{"compound": "monoclinic Ru3WO8", "space_group": "P2/m, #10", "system": "(001) plane strained biaxially by +1.5%", "method": "r2SCAN", "calculated E_g [eV]": 0.00}
{"compound": "Mn", "space_group": "Fmmm", "system": "at 20 GPa", "method": "PET-OMat-S (machine-learned potential)", "volume [A^3/atom]": 10.1, "measured": "Mn (I-43m) at ambient pressure: volume = 12.20 Å³/atom (diffraction)"}